Crystal & Space group & Case & Theory & Remark & Result & experiment \\
\hline
BaFeO6I & P312 & (11-20) surface, 7.9 Å film & r2SCAN+rVV10 & not the ground state & maximum local spin moment 2.877 μB & - \\
FeCo4Ni3B4 & Amm2 & Cu substituting for Ni (next to 4 B, 6 Co, 1 Fe and 4 Ni), 1 in 9 & HSE06 & - & maximum local spin moment 2.948 μB & - \\
Sc$_{4}$YGd$_{3}$O$_{12}$ & Pm & - & PBEsol+SOC & - & maximum local spin moment 6.740 μB; largest magnitude of the atomic orbital moment μ$_{L}$ 0.017 μB; ΔH$_{mix}$ relative to GdScO$_{3}$ (Pnma) and YScO$_{3}$ (Pnma) 0.328 meV/atom & - \\
Zr2CoS4 & Cm & (010) surface, 3.6 Å film & HSE12s & - & maximum local spin moment 1.938 μB & - \\
SrCuCo2F8 & Cmmm & (010) surface, 10.8 Å film & PBEsol & doubtful: the cell isn't fully relaxed & maximum local spin moment 2.763 μB & - \\
IrSc$_{6}$O$_{12}$ & R$\bar{3}$ & - & r2SCAN+rVV10 & - & maximum local spin moment 1.367 μB & - \\
CrLiRb$_{2}$Br$_{6}$(10$\bar{1}$0) surface & P$\bar{3}$m1 & 18.9 Å thick & r2SCAN & - & maximum local spin moment 2.959 μB & - \\
V$_{5}$Cs$_{2}$O$_{13}$ & I4mm & - & r2SCAN+D3(BJ) & - & maximum local spin moment 0.632 μB & - \\
tetragonal MnY2AsO8 & I-4m2, no. 119 & - & LDA & - & maximum local spin moment 1.643 μB & - \\
RhVSb(110) surface & F$\bar{4}$3m & 4.2 Å thick & PBEsol & - & maximum local spin moment 1.075 μB & - \\
4H-SiC & - & Ag replacing Si (site 1 of 2), doped with 6.25% silver & PBEsol+D3 & - & maximum local spin moment 0.269 μB & - \\
NiAgRb$_{2}$F$_{6}$(110) surface & Fm$\bar{3}$m & 8.9 Å thick & HSE06 & - & maximum local spin moment 1.057 μB & - \\
geikielite (TiMgO$_{3}$) & R$\bar{3}$ & Ru replacing Ti, 1 out of 14 & r2SCAN & doubtful & maximum local spin moment 1.302 μB & - \\
Ca2MnI6 & R-3 & - & BEEF-vdW & - & maximum local spin moment 4.402 μB & - \\
CaV3O8 & C2/m & (110) surface, 14.0 Å film & r2SCAN & - & maximum local spin moment 0.814 μB & - \\
VHf$_{4}$S$_{8}$Se$_{2}$ & Cm & 2D form, number of layers: 1 & r2SCAN+D3(BJ) & - & maximum local spin moment 1.110 μB & - \\
delafossite CuYO$_{2}$ & R$\bar{3}$m & Nb replacing Cu, doped with 25% niobium & PBEsol+SOC & doubtful: the cells may differ in a second way, such as a distortion that only some of them made, so their differences needn't come from the stated change & maximum local spin moment 1.271 μB & - \\
AgTbTe$_{2}$(100) surface & P$\bar{4}$2$_{1}$m & 3.5 Å thick & PBEsol+SOC & not the ground state & maximum local spin moment 5.506 μB; largest magnitude of the atomic orbital moment μ$_{L}$ 1.711 μB & - \\
Mg$_{16}$O$_{4}$AsS$_{11}$ & Cm & - & r2SCAN & - & maximum local spin moment 0.470 μB & - \\
cotunnite-type CaF$_{2}$ & - & neutral H interstitial defect, 24 atoms per supercell & HSE06 & doubtful & maximum local spin moment 0.611 μB & - \\
TaTiVO$_{6}$ & P4$_{2}$nm & - & PBEsol+U & - & maximum local spin moment 1.840 μB & - \\
GdKTe$_{4}$ & P4/nbm & - & HSE06 & - & maximum local spin moment 7.103 μB & - \\
Gd2Ge2O7 & C2/m & (110) surface, 5.5 Å film & HSEsol & - & maximum local spin moment 6.901 μB & - \\
AlCoY$_{3}$S$_{7}$ & P6$_{3}$ & - & PBEsol+SOC & - & maximum local spin moment 0.779 μB; largest magnitude of the atomic orbital moment μ$_{L}$ 0.053 μB & - \\
CsVI3 & P63/mmc & - & HSE06 & not the ground state & maximum local spin moment 2.817 μB & ordered moment = 1.64 μB (for V, extrapolated to 0 K, by neutron scattering) \\
TiVO4 & C2221 & (110) surface, 13.8 Å film & HSEsol & - & maximum local spin moment 1.433 μB & - \\
IrKF$_{6}$ & - & (11$\bar{2}$0)-oriented slab, ≈8-Å-thick layer with the outermost F substituted by Cl, indices in the ordered crystal's lattice basis & PBEsol & doubtful & maximum local spin moment 0.875 μB & - \\
InHS & P$\bar{1}$ & neutral H vacancy defect, 24 atoms per supercell & r2SCAN+D3(BJ) & doubtful: differences from other cells or methods may come from unequal k-meshes, smearings or other settings & maximum local spin moment 0.256 μB & - \\
Al$_{2}$FeLiO$_{6}$(010) surface & C2/m & 8.4 Å thick & HSE06 & not the ground state & maximum local spin moment 2.829 μB & - \\
GaFeCsF$_{6}$ & P312 & - & LDA & - & maximum local spin moment 3.649 μB & - \\
NdP & Fm$\bar{3}$m & - & BLYP+U & - & maximum local spin moment 2.849 μB & ordered moment = 1.8 μB (cubic, for Nd, 4.2 K) \\
Fe$_{2}$W$_{5}$MoS$_{8}$ & P1 & - & r2SCAN & - & maximum local spin moment 3.340 μB; ΔH$_{mix}$ relative to Mo$_{3}$FeS$_{4}$ (P$\bar{1}$) and W$_{3}$FeS$_{4}$ (P$\bar{1}$) -3.722 meV/atom & - \\